First-principles data

1. Au<sub>3</sub>Sn in P-6m2: GGA-PBE N(E) within ~0.2 eV of E<sub>F</sub> 0.315 states/eV per atom, mean carrier speed at the Fermi energy 11.40 10⁵ m/s
2. Bi<sub>2</sub>Sb<sub>2</sub>SeTe<sub>5</sub> in Cm: r²SCAN (remark: doubtful) N(E) within ~0.2 eV of E<sub>F</sub> 0.034 states/eV per atom
3. InTe in Fm-3m, pressure: 1 GPa: PBE+SOC N(E) within ~0.2 eV of E<sub>F</sub> 0.498 states/eV per atom
4. IrAl<sub>2</sub> in P4/mmm, (001)-plane biaxial strain: +3%, cell clamped out of plane: MACE-MPA-0 (machine-learned potential) strain-induced change in total energy 32.82 meV/atom, average in-plane normal stress (+ tensile, − compressive) 9.502 GPa
5. YInSi<sub>2</sub>O<sub>7</sub> in C2: GGA-PBE avg. NN distance at the In site (6 neighbors) 2.205 angstrom
6. rock-salt LaTe in Fm-3m: GGA-PBE bulk modulus 55 GPa; vs measured: bulk modulus = 60.6 GPa
7. Pb<sub>4</sub>Zn<sub>2</sub>SeTe<sub>5</sub> in Pm, under uniaxial strain of -1% in the [100] direction: GGA-PBE (remark: doubtful) m<sub>e</sub>* 0.39 m0
8. CeYCo6B4 in P6/mmm, -1.5% biaxial strain in the (0001) plane: GGA-PBEsol volume 10.4 Å³ per atom
9. Ba<sub>2</sub>ScNbO<sub>6</sub> in P4/mmm: GW (G₀W₀@PBE) theoretical E<sub>g</sub>^dir 2.149 eV
10. ScCu2InO4 in P-3m1: LDA m<sub>e</sub>* 0.46 m0
11. Ni<sub>3</sub>Fe in R-3m: r²SCAN total magnetic moment per atom 1.22 μ_B/atom; vs measured: Ni3Fe (Cu3Au type, Pm-3m): saturation moment per atom = 1.2 μB (ordered, approximate)
12. ZnTe in F-43m, -1% biaxial strain in the (110) plane: PBEsol+D3(BJ) theoretical energy gap 1.45 eV; vs measured: unstrained ZnTe (F-43m): band gap = 2.26 eV (bulk)
13. Sc<sub>2</sub>HfSiO<sub>7</sub> in Cm, constrained to the Sc<sub>2</sub>GeSiO<sub>7</sub> lattice: GGA-PBEsol theoretical energy gap 4.77 eV
14. HfSi<sub>3</sub>C<sub>2</sub>Ge<sub>2</sub> in P3m1, pressure: 4 GPa: GGA-PBE N(E) within ~0.2 eV of E<sub>F</sub> 0.262 states/eV per atom
15. Cd2TeSe in P-4m2, -3.6% biaxial strain in the (110) plane: PET-OMat-S (machine-learned potential) strain-induced change in total energy 11.43 meV/atom, average in-plane normal stress (+ tensile, − compressive) -1.552 GPa
16. Fe<sub>3</sub>Sn in Pm-3m: GGA-PBE lowest ω<sub>opt</sub>(Γ) (< 0 if imaginary) 119.9 1/cm
17. Sr<sub>2</sub>MgGe<sub>2</sub>O<sub>7</sub> in P-42<sub>1</sub>m: rigid-ion Morse (force field) volume 15.7 Å³ per atom
18. Mg3SeTe2 in P-3m1: r²SCAN orientationally averaged effective hole mass (harmonic average) 0.372 m0
19. WMoS<sub>4</sub> in P-6m2: PBE+D3(BJ) formation energy per atom -0.99 eV per atom
20. Li<sub>4</sub>In<sub>2</sub>GaAs in R-3m, under uniaxial strain of +1.6% in the [11-20] direction: SevenNet-0 (machine-learned potential) volume 17.9 Å³ per atom
21. Ti<sub>3</sub>Mo<sub>3</sub>C<sub>2</sub>N<sub>4</sub> in P3m1: PET-MAD-S 1.6 (machine-learned potential) G<sub>VRH</sub> 172.4 GPa, Hill-averaged Young's modulus 430.4 GPa, elastic stiffness c11 455.4 GPa, elastic stiffness c12 126.8 GPa, elastic stiffness c13 221.1 GPa, elastic stiffness c33 563.1 GPa
22. gamma-TiFeH<sub>2</sub> in Cmmm, initial symmetry P2/m: GGA-PBE (remark: not the ground state; doubtful) b 7.006 angstrom
23. Sc<sub>2</sub>InAlN<sub>4</sub> in Pmmm, (001) biaxial strain, ε = +0.75%: GGA-PBEsol m<sub>e</sub>* 0.27 m0
24. WSSe in Cm, +1.5% uniaxial strain along [010]: PBE+D3(BJ) (remark: doubtful) m<sub>e</sub>* 0.51 m0
25. wurtzite AlP in P63mc, +1% uniaxial strain along [1-100]: BLYP lowest ω<sub>opt</sub>(Γ) (< 0 if imaginary) 113.2 1/cm
26. Ge<sub>3</sub>Si in P3m1, (0001) biaxial strain, ε = +1.2%: Tersoff (force field) strain-induced change in total energy 3.767 meV/atom, average in-plane normal stress (+ tensile, − compressive) 2.233 GPa
27. Pb<sub>2</sub>SSe in Pmmn: B3PW91 theoretical energy gap 1.43 eV; vs measured: PbS0.5Se0.5 (alloy, Fm-3m): band gap = 0.33 eV (300 K)
28. CsCl-type MgAg, (001) biaxial strain, ε = -1.5%: EAM (force field) strain-induced change in total energy -0.436 meV/atom, average in-plane normal stress (+ tensile, − compressive) 0.262 GPa
29. NaHTeO<sub>4</sub> in P2<sub>1</sub>/c, constrained to the NaHSeO<sub>4</sub> lattice: r²SCAN theoretical energy gap 3.10 eV
30. L10 TiGa, under uniaxial strain of -2.4% in the [001] direction: GGA-PBE unit-cell parameter a 2.839 angstrom, cell parameter along the c axis 3.877 angstrom, ρ<sub>calc</sub> 6.248 g/cc, mean distance to the closest neighbouring atom 2.791 angstrom, shortest Ti–neighbor distance in the first coordination shell 2.791 angstrom, longest Ti–neighbour distance in the first coordination sphere 2.839 angstrom
31. Fe<sub>6</sub>Co<sub>6</sub>PtNi in P4mm, (100) biaxial strain, ε = +1%: EAM (force field) strain-induced change in total energy 0.961 meV/atom, average in-plane normal stress (+ tensile, − compressive) 1.352 GPa
32. rock-salt PbTe in Fm-3m: WC volume 33.7 Å³ per atom; vs measured: volume = 33.60 Å³/atom (diffraction)